When AgAlS2 (P3m1) is measured, the volume is 18.14 Å³/atom (diffraction).
Task: estimate the DFT (r2SCAN) result for AgAlS₂ in P3m1, No. 156.
Answer: V/N 18.3 Å³ per atom

Task: estimate the r²SCAN+D3(BJ) result for CH₄N₂Se in Pmc2₁, No. 26.
Answer: electron band mass 2.08 m_0